Calculated properties

With PBE+D3, we obtain for GaAlN2 in P3m1 a volume of 11.0 A^3/atom.
Calculations on a sheet of TiSe2 (+1% biaxial strain in its plane) with PET-OMAD-S (machine-learned potential) yield an E_strain of 1.441 meV per atom and a mean in-plane 2D stress (positive = tensile) of 0.657 N/m.
Calculations on PbBr4 in P-43m (on the lattice of SnBr4) with HSE06@PBE yield a calculated band gap of 1.52 eV.
With MACE-MPA-0 (machine-learned potential), we obtain for trigonal NbZrTaO6 in #156 a lowest ω_opt(Γ) (< 0 if imaginary) of 64.08 cm^-1.
Calculations on orthorhombic Pd5NiGeSi2 in #38 with r²SCAN yield a volume of 14.0 A^3/atom.
Calculations on trigonal CdZn3S2Se2 in #156 (at 8 GPa) with Stillinger-Weber (force field) yield a volume of 20.5 A^3/atom.
Calculations on orthorhombic ZnGeN2 (zinc germanium nitride) in #26 with AM05 yield a volume of 11.4 A^3/atom. Experimentally, ZnGeN2 (Pna21) has a volume of 11.40 Å³/atom (diffraction).
With HSE, we obtain for monoclinic SnSSe in #10 a calculated band gap of 1.51 eV. In the lab, SnSSe (alloy, P-3m1) shows a band gap of 1.59 eV (nanostructure, diffuse reflectance).
With GGA-PBE, we obtain for monoclinic InAl5P3As3 in #8 a volume of 23.0 A^3/atom.
Calculations on trigonal Pb2Zn2SeSTe2 in #156 with GGA-PBEsol yield an effective mass of electrons of 0.31 m0.
With PBE+D3(BJ), we obtain for beta-In2Se3 in R-3m (on the lattice of Sb2Se3) an average nearest-neighbor distance ⟨dNN⟩ of 2.739 angstrom and an average distance from the In site to its 6 nearest neighbors of 2.828 angstrom.
With revPBE, we obtain for cubic TaFe2 in #227 (remark: doubtful) a volume of 13.4 A^3/atom.
With MACE-MPA-0 (machine-learned potential), we obtain for orthorhombic NbRu3Al2 in #65 (ε_[001] = +2.4%, uniaxial) an E_strain of 8.230 meV per atom and a σ (uniaxial, tension positive) of 7.339 GPa.
Calculations on monoclinic SnSi3O8 in #10 ((001)-plane biaxial strain: +0.8%) with GGA-PBEsol yield a volume of 8.9 A^3/atom.
Calculations on GaSb (gallium antimonide) with PET-OMat-S+D3(BJ) (machine-learned potential) yield a volume of 28.8 A^3/atom.
Calculations on trigonal Y3Sc2AlN6 in #156 with GGA-PBE yield a ΔHf of -1.58 eV atom⁻¹.
Calculations on monoclinic Pt2PdNiSi4 in #6 with GGA-PBEsol yield a density of states within about 0.2 eV of the Fermi energy of 0.259 states/eV per atom.
Calculations on rhombohedral TiCr3S6 in #146 with rev-vdW-DF2+U (remark: doubtful) yield a density of states within about 0.2 eV of the Fermi energy of 0.368 states/eV per atom, a spin polarization P close to the Fermi level of -86.47 % and a max. atomic spin moment ms of 3.014 Bohr magnetons.
Calculations on tetragonal LiVCl4 in #109 with revPBE yield a max. atomic spin moment ms of 1.823 Bohr magnetons.
Calculations on trigonal tellurium in #152 ((0001)-plane biaxial strain: +2%) with WC yield an effective mass of electrons of 0.07 m0. As measured, unstrained Te (P3121) has an electron mass of 0.08 m_e (density-of-states).
Calculations on orthorhombic NbWTi2O8 in #44 (ε_[010] = +1%, uniaxial) with PET-MAD-S 1.6 (machine-learned potential) yield an E_strain of 1.447 meV per atom and a σ (uniaxial, tension positive) of 4.076 GPa.
Calculations on ω-Zr in P6/mmm with GGA-PBEsol yield a volume of 22.2 A^3/atom. Experimentally, Zr (Im-3m) has a volume of 23.72 Å³/atom (diffraction).
Calculations on TaMnRuAl in F-43m (-1.5% biaxial strain in the (001) plane) with r²SCAN yield a calculated band gap of 0.00 eV.
With GGA-PBEsol, we obtain for Ti2Pt2SiGe in P-4m2 (-2.4% uniaxial strain along [100]) (remark: without LO-TO splitting) an ω_max(Γ) of 336 cm^-1.